{"formula": "KSe3Cl", "sg": "R3m", "xc": "PBEsol", "volume [Å³ per atom]": 30.6}
{"formula": "TlGaPAs", "sg": "Pmm2", "xc": "PBEsol", "formation energy [eV per atom]": -0.05}
{"formula": "GeSb2Te4", "case": "isolated sheet, ε = +4% along the shortest lattice translation, zero transverse strain", "xc": "PBE", "energy relative to the unstrained cell [meV/atom]": 8.592, "uniaxial stress, positive in tension [N/m]": 3.126}
{"formula": "SbP", "case": "isolated sheet", "xc": "PBE", "ionization potential [eV]": 3.95}
{"formula": "MnS", "sg": "Fm-3m", "xc": "r2SCAN", "remark": "not the ground state", "volume [Å³ per atom]": 17.8, "expt.": "volume = 17.82 Å³/atom (diffraction)"}
{"formula": "PbZnS2", "sg": "R-3m", "xc": "PET-OMat-S (machine-learned potential)", "shear modulus (Hill average) [GPa]": 10.02, "Young's modulus (Hill average) [GPa]": 28.54, "elastic constant C11 [GPa]": 76.59, "elastic constant C12 [GPa]": 60.02, "elastic constant C13 [GPa]": 46.59, "elastic constant C33 [GPa]": 110.0}
{"formula": "InTaC2", "sg": "P63mc", "case": "using the InVC2 cell parameters", "xc": "HSE06", "calculated smallest direct gap [eV]": 1.840}
{"formula": "TiWGe2Si2", "sg": "C2", "xc": "SevenNet-l3i5 (machine-learned potential)", "formation energy [eV per atom]": -0.33}
{"formula": "PtPdGe2", "sg": "Pmc21", "xc": "PBE", "density [g/cm³]": 11.07, "mean distance to the nearest neighbour [Å]": 2.514, "lattice constant a [Å]": 3.697, "lattice constant b [Å]": 6.248, "lattice constant c [Å]": 5.801, "mean distance from the Pd site to its 6 nearest neighbours [Å]": 2.609}
{"formula": "Ba2PbSnCl8", "sg": "P4mm", "xc": "PET-MAD-S 1.6+D3(BJ) (machine-learned potential)", "volume [Å³ per atom]": 28.2}
{"formula": "TaWS4", "case": "sheet", "xc": "PBEsol", "formation energy [eV per atom]": -1.06}
{"formula": "La2V2O9", "sg": "C2/m", "case": "pressurized to 7.5 GPa", "xc": "PBE", "volume [Å³ per atom]": 12.9}